{"compound": "cubic Rb₂NaGaF₆", "space_group": "Fm-3m", "method": "r2SCAN, Reuss's bound at 300 K", "Reuss bulk modulus at 300 K by r2SCAN [GPa]": 42.3}
{"compound": "monoclinic Y₅Mo₂O₁₂", "space_group": "C2/m", "method": "r2SCAN, Reuss's bound at 300 K", "Reuss bulk modulus at 300 K by r2SCAN [GPa]": 165.3}
{"compound": "rhombohedral Ba₃(AsO₄)₂ (tribarium diarsenate)", "space_group": "R-3m", "method": "r2SCAN, Reuss's bound at 300 K", "Reuss bulk modulus at 300 K by r2SCAN [GPa]": 71.1}
{"compound": "hexagonal ScAlCO", "space_group": "P6₃mc", "method": "r2SCAN, Reuss's bound at 300 K", "Reuss bulk modulus at 300 K by r2SCAN [GPa]": 178.6}
{"compound": "monoclinic ScAl₃N₄", "space_group": "Cm", "method": "r2SCAN, Reuss's bound at 300 K", "Reuss bulk modulus at 300 K by r2SCAN [GPa]": 181.0}
{"compound": "rhombohedral CaNi₁₂B₆", "space_group": "R-3m", "method": "r2SCAN, Reuss's bound at 300 K", "Reuss bulk modulus at 300 K by r2SCAN [GPa]": 183.5}
{"compound": "hafnon (hafnium(IV) silicate)", "method": "r2SCAN, Reuss's bound at 300 K", "Reuss bulk modulus at 300 K by r2SCAN [GPa]": 229.1}
{"compound": "chalcopyrite silver gallium ditelluride", "method": "r2SCAN, Reuss's bound at 300 K", "Reuss bulk modulus at 300 K by r2SCAN [GPa]": 44.5, "experiment": "bulk modulus 41.21 GPa (powder)"}
{"compound": "orthorhombic WOsBe", "space_group": "Ima2", "method": "r2SCAN, Reuss's bound at 300 K", "Reuss bulk modulus at 300 K by r2SCAN [GPa]": 307.3}
{"compound": "Sc3Au4Zn2", "space_group": "Amm2", "method": "r2SCAN, Reuss's bound at 300 K", "Reuss bulk modulus at 300 K by r2SCAN [GPa]": 101.0}
{"compound": "cubic Ga₈SbAs₇", "space_group": "F-43m", "method": "r2SCAN+rVV10, Reuss's bound at 300 K", "Reuss bulk modulus at 300 K by r2SCAN [GPa]": 69.7}
{"compound": "cubic perovskite SrFeO3", "space_group": "Pm-3m", "method": "r2SCAN, Reuss's bound at 300 K", "Reuss bulk modulus at 300 K by r2SCAN [GPa]": 152.1, "experiment": "bulk modulus 146 GPa"}
{"compound": "Ca2OsH6", "space_group": "Fm-3m", "method": "r2SCAN, Reuss's bound at 300 K", "Reuss bulk modulus at 300 K by r2SCAN [GPa]": 56.6}